Na₂AgRhCl₆ (#225) by OFR2 => heat of formation -1.08 eV per atom
Ag₂CdSTe (#156) by DFT-PBEsol => heat of formation -0.12 eV per atom
Ti3Co2NiSi3 (Amm2) by MACE-MPA-0 (machine-learned potential) => heat of formation -0.80 eV per atom
Mg₂Ta₂O₇ (#12) by WC (remark: doubtful: it includes the strain energy of another functional's geometry) => heat of formation -2.82 eV per atom
Sr₂WTiO₆ (#12) by DFT-PBEsol => heat of formation -2.90 eV per atom
CaPdRuGe₂ (#119) by DFT-r2SCAN => heat of formation -0.67 eV per atom
TiZrTaSe6 (P3m1) by r2SCAN+rVV10 => heat of formation -1.24 eV per atom
Zr₃Bi₂Ga (#63) by DFT-PBEsol => heat of formation -0.36 eV per atom
Zn₂Pb₃S₃Se₂ (#44) by DFT-PBEsol => heat of formation -0.44 eV per atom
ZrIrCo₄ (#216) by DFT-PBEsol => heat of formation -0.27 eV per atom
Ti2Mo8AlNi (P-1) by PET-OMat-S (machine-learned potential) => heat of formation -0.06 eV per atom
Zr4N2SbS (P-6m2) by WC (remark: doubtful: it includes the strain energy of another functional's geometry) => heat of formation -1.55 eV per atom
ThCuSbO (P4/nmm) by DFT-PBEsol => heat of formation -1.79 eV per atom
BiTe (bismuth monotelluride) (#194) by DFT-r2SCAN => heat of formation 0.01 eV per atom; vs observed: BiTe (P-3m1): formation enthalpy -34 kJ/mol, or -0.1762 eV/atom (298 K, EMF of concentration cells)
VNi₅ (#12) by RPA@r2SCAN => heat of formation -0.13 eV per atom
Pt₁₆ZrBi (#12) by DFT-HSE06 => heat of formation -0.33 eV per atom
RbHg2ScTe4 (I222) by DFT-r2SCAN => heat of formation -0.75 eV per atom
Au₂In₂SnSb (#160) by r2SCAN+rVV10 => heat of formation -0.13 eV per atom
ZrTa₂Fe₃ (#123), spins ferromagnetic by SCAN (remark: doubtful: it includes the strain energy of another functional's geometry) => heat of formation -0.17 eV per atom
Fe₃Pt₂ (#194) by vdW-DF-C09 (remark: doubtful: it includes the strain energy of another functional's geometry) => heat of formation 0.49 eV per atom
TaMo3S4Te4 (Pm) by rev-vdW-DF2 => heat of formation -0.64 eV per atom
ordered Mg₀.₄Cd₀.₄Zn₀.₂S (#1), P1 order with 60% unlike pairs by DFT-PBEsol => heat of formation -0.97 eV per atom
Mo4Co2CuNi (Pmm2) by SevenNet-0 (machine-learned potential) => heat of formation 0.05 eV per atom
ScBi₂Sb (#36) by BEEF-vdW (remark: doubtful: it includes the strain energy of another functional's geometry) => heat of formation -0.25 eV per atom
Rh₄LiGaGe₂ (#123) by DFT (LDA) (remark: doubtful: it includes the strain energy of another functional's geometry) => heat of formation -0.62 eV per atom
MgSbS2I (C2/m) by PET-OMAD-S (machine-learned potential) => heat of formation -0.82 eV per atom
NaLaRuH₆ (#216) by DFT-r2SCAN => heat of formation -0.61 eV per atom
Ba₆MgLi (#139) by PET-OMat-S (machine-learned potential) => heat of formation 0.00 eV per atom
ZnTiGa₂ (#123) by DFT-r2SCAN => heat of formation -0.42 eV per atom
TiMo₂TaTe₈ (#187) by DFT-r2SCAN (remark: doubtful: it includes the strain energy of another functional's geometry) => heat of formation -0.42 eV per atom
Ca₅Bi₂OSe (#123) by LAK (remark: doubtful: it includes the strain energy of another functional's geometry) => heat of formation -1.68 eV per atom
WTa₃Se₈ (#187) by rev-vdW-DF2 => heat of formation -0.73 eV per atom